- stibnite Sb2S3 (Pnma, orthorhombic): vdW-DF3-opt2 lattice constant a 11.319 Å, lattice constant b 3.868 Å, lattice constant c 11.061 Å; vs expt.: a = 11.311, b = 3.836, c = 11.229 Å (diffraction, on the paper's own axes)
- D03 Fe3Al: rev-vdW-DF2 lattice constant a 5.701 Å; vs expt.: a = 5.78 Å (DO3, quoted for 25-35 at.% Al)
- orthorhombic Tl2Cu2SnS4 (Ibam, orthorhombic): DFT (PBE) lattice constant a 5.313 Å, lattice constant b 11.711 Å, lattice constant c 13.760 Å; vs expt.: a = 5.379, b = 11.268, c = 13.413 Å (175 K, diffraction, on the paper's own axes)
- B2 ZrRu (Pm-3m): r2SCAN-L lattice constant a 3.270 Å; vs expt.: a = 3.253 Å (diffraction)